compound & symmetry & case & functional & volume per atom [Å³/atom] & observed \\
\hline
C₁₀H₂₀N₆NiO₈S₂ & P1̄, #2 & at p = 1 GPa & r²SCAN+D3(BJ) & 9 & C10H20N6NiO8S2 (P-1) at ambient pressure: volume = 9.36 Å³/atom (293 K, diffraction) \\
AlB2-type CrB₂ & P6/mmm, #191 & - & DFT (LDA) & 7 & volume = 7.82 Å³/atom (diffraction) \\
TeOCl₄ & I4/m, #87 & - & vdW-DF3-opt1 & 23 & - \\
SnO₂ & Fd3̄m, #227 & ε_[110] = -1.2%, uniaxial & DFT-r2SCAN & 15 & unstrained SnO2 (P42/mnm): volume = 11.92 Å³/atom (diffraction) \\
TiMnAu6 & P4/mmm & - & DFT-r2SCAN & 17 & - \\
Ca₂In & Pnma, #62 & +2% (001) biaxial strain & optB88-vdW & 32 & unstrained Ca2In (Pnma): volume = 32.53 Å³/atom (diffraction) \\
TaTe2 & R3m & at 6 GPa & rVV10 & 25 & TaTe2 (C2/m) at ambient pressure: volume = 26.32 Å³/atom (diffraction) \\
HfTiAg10 & I4/mmm & - & r²SCAN+rVV10 & 17 & - \\
Sr₄In₂Zn₆Sn₃Ge₅ & Fmm2, #42 & +0.75% (001) biaxial strain & r²SCAN+rVV10 & 23 & - \\
3R-CuAlO₂ & - & - & DFT-PBEsol & 10 & volume = 10.04 Å³/atom (diffraction) \\
CrFe3Te4 & P-43m & -2% biaxial strain in the (001) plane & DFT-PBEsol & 22 & - \\
La6UO12 & R-3 & +1.5% biaxial strain in the (0001) plane & PET-MAD-S 1.6+D3(BJ) (machine-learned potential) & 17 & unstrained La6UO12 (R-3): volume = 16.62 Å³/atom (diffraction) \\